Simulation summary

In experiments on bulk CaF2 (Fm-3m), the optical gap is 11.11 eV (single crystal, synchrotron normal-incidence reflectance). Within HSE06, the (311) surface of CaF2 (Fm-3m) (9.8 Å film) is found to have a computed VBM–CBM gap of 7.71 eV.